Calculated properties

compound & space group & functional & result & measured \\
\hline
Ho$_{2}$ZrRe$_{2}$Si$_{3}$ & Cmcm & DFT (r2SCAN) & ρ 9.83 g/cc; energy relative to competing phases 98 meV/atom; D(E$_{F}$) 0.48 per eV per atom & - \\
α-LiAlO$_{2}$ & R$\bar{3}$m & r2SCAN+rVV10 & formation energy -3.01 eV/atom & LiAlO2 (P41212): formation enthalpy -1190 kJ/mol, or -3.08 eV/atom (298 K, Kubaschewski's thermochemical tables) \\